First-principles data

PBEsol gives a (101̄0)-oriented surface of PdNi₅ [#164] (d_slab = 11.0 Å) a DOS near EF (about ±0.2 eV) of 1.657 states/eV per atom, a spin polarization ratio near the Fermi energy of -76.42 % and a maximum site-projected spin moment of 0.829 Bohr magnetons. HSE06 predicts that hcp Ag [P63/mmc] has a DOS near EF (about ±0.2 eV) of 0.244 states/eV per atom and an average vF of 15.58 10⁵ m/s. vdW-DF-cx+SOC predicts that a (1 0 0)-oriented surface of CsCo₂S₂ [#139] (d_slab = 3.7 Å) has a DOS near EF (about ±0.2 eV) of 0.926 states/eV per atom, a maximum site-projected spin moment of 0.406 Bohr magnetons and a magnitude of the largest atomic orbital magnetic moment of 0.056 Bohr magnetons. r2SCAN+rVV10 gives a (1 1 0)-oriented surface of V₄Fe₅Al [#123] (d_slab = 6.0 Å) (remark: doubtful) a DOS near EF (about ±0.2 eV) of 0.811 states/eV per atom, a spin polarization ratio near the Fermi energy of -24.34 % and a maximum site-projected spin moment of 2.661 Bohr magnetons. PBEsol predicts that a (100) surface slab of HfWSi (thickness ~10 Å, Ti replacing the outermost Hf atoms) has a DOS near EF (about ±0.2 eV) of 0.711 states/eV per atom. HSE06 predicts that the (0001) surface of NiCu2 [P-3m1] (12.2 Å film) has a DOS near EF (about ±0.2 eV) of 0.418 states/eV per atom. r2SCAN+SOC gives a (101̄0)-oriented surface of NbV₂ [#194] (d_slab = 13.1 Å) a DOS near EF (about ±0.2 eV) of 1.012 states/eV per atom. r2SCAN predicts that a (110) surface slab of V₅Cr₃ (thickness ~8 Å, Ti replacing the outermost Cr atoms) (remark: doubtful) has a DOS near EF (about ±0.2 eV) of 1.277 states/eV per atom. PBEsol predicts that Fe₂AlB₂ [#127] has a DOS near EF (about ±0.2 eV) of 0.452 states/eV per atom, a spin polarization ratio near the Fermi energy of -33.31 % and a maximum site-projected spin moment of 1.311 Bohr magnetons. Experimentally, Fe2AlB2 (Cmmm) has an ordered moment of 1.3 μB (for Fe, at 8 K, by neutron diffraction, on a powder). r2SCAN+SOC predicts that the (11-20) surface of Zn2InSb2 [P-3m1] (8.6 Å film) has a DOS near EF (about ±0.2 eV) of 0.367 states/eV per atom. PBEsol predicts that a (110) surface slab of Y₄PtIn₃ (≈10-Å-thick layer with the outermost Y substituted by La, indices in the ordered crystal's lattice basis) has a DOS near EF (about ±0.2 eV) of 0.772 states/eV per atom. AM05 predicts that a (0 0 1)-oriented surface of La₃Co [#62] (d_slab = 16.2 Å) has a DOS near EF (about ±0.2 eV) of 1.174 states/eV per atom. PBEsol predicts that a (1 0 1)-oriented surface of Hf₃Mn₂Pd [#123] (d_slab = 9.0 Å) has a DOS near EF (about ±0.2 eV) of 0.832 states/eV per atom, a spin polarization ratio near the Fermi energy of -24.42 % and a maximum site-projected spin moment of 3.645 Bohr magnetons. PBEsol predicts that a (101̄0)-oriented surface of ZrTaAlC [#186] (d_slab = 5.5 Å) has a DOS near EF (about ±0.2 eV) of 0.683 states/eV per atom. HSEsol predicts that YNi₂Ge [#194] has a DOS near EF (about ±0.2 eV) of 0.473 states/eV per atom. PBEsol predicts that a (1 1 0)-oriented surface of HfTiCu [#129] (d_slab = 6.5 Å) has a DOS near EF (about ±0.2 eV) of 1.408 states/eV per atom. r2SCAN+SOC predicts that the (110) surface of Zr4TiC5 [I4/mmm] (9.2 Å film) has a DOS near EF (about ±0.2 eV) of 0.133 states/eV per atom. optPBE-vdW gives a sheet of SnSbTe3 [P21/m] (2 layers) a DOS near EF (about ±0.2 eV) of 0.517 states/eV per atom. r2SCAN predicts that a (010) surface slab of Sc₃RhGaAl₂Sn₂ (thickness ≈ 12 Å, indexed as {10-10} in the underlying hexagonal cell, Mg substituted for the outermost Sc) has a DOS near EF (about ±0.2 eV) of 0.407 states/eV per atom. PBEsol gives a (1 0 0)-oriented surface of NbSe₄ [#124] (d_slab = 5.9 Å) (remark: doubtful) a DOS near EF (about ±0.2 eV) of 0.376 states/eV per atom. PBEsol gives a (112̄0) surface slab of TaWC₂ (thickness ~7 Å, Mo replacing the outermost Ta atoms) a DOS near EF (about ±0.2 eV) of 0.594 states/eV per atom. PBEsol predicts that a (110) surface slab of Co₂PtAl₃ (≈8-Å-thick layer with the outermost Al substituted by Ga, indices in the ordered crystal's lattice basis) has a DOS near EF (about ±0.2 eV) of 0.664 states/eV per atom, a spin polarization ratio near the Fermi energy of -24.91 % and a maximum site-projected spin moment of 0.787 Bohr magnetons. HSE06 predicts that a (1 1 0)-oriented surface of Pt₄AuCu [#123] (d_slab = 7.8 Å) has a DOS near EF (about ±0.2 eV) of 0.588 states/eV per atom. HSE06 gives a (1 1 0)-oriented surface of CsCl-type CaPd (d_slab = 7.4 Å) (remark: doubtful) a DOS near EF (about ±0.2 eV) of 0.342 states/eV per atom. r2SCAN+rVV10 gives Zr [#225] a DOS near EF (about ±0.2 eV) of 1.416 states/eV per atom and an average vF of 4.951 10⁵ m/s. mBEEF predicts that VMo [#227] has a DOS near EF (about ±0.2 eV) of 0.809 states/eV per atom and an average vF of 5.491 10⁵ m/s. HISS predicts that a (1 0 1)-oriented surface of Nb₂MoGa₂ [#127] (d_slab = 7.8 Å) has a DOS near EF (about ±0.2 eV) of 0.382 states/eV per atom. r2SCAN gives the (010) surface of TaAu5 [Amm2] (8.4 Å film) (remark: doubtful: the cells may differ in a second way, such as a distortion that only some of them made, so their differences needn't come from the stated change) a DOS near EF (about ±0.2 eV) of 0.469 states/eV per atom. HSE06 gives the (100) surface of BaPdSiGe2 [I4mm] (4.5 Å film) a DOS near EF (about ±0.2 eV) of 0.453 states/eV per atom. PBEsol predicts that a (1 0 0)-oriented surface of SrTiIr [#129] (d_slab = 4.3 Å) has a DOS near EF (about ±0.2 eV) of 1.057 states/eV per atom. rVV10 predicts that a 2D form of TiSnTaS₆ [#8] (1L nanosheet) has a DOS near EF (about ±0.2 eV) of 0.310 states/eV per atom. SOGGA predicts that a (1 0 0)-oriented surface of CoAlGe [#129] (d_slab = 9.7 Å) has a DOS near EF (about ±0.2 eV) of 0.566 states/eV per atom and a maximum site-projected spin moment of 0.000 Bohr magnetons.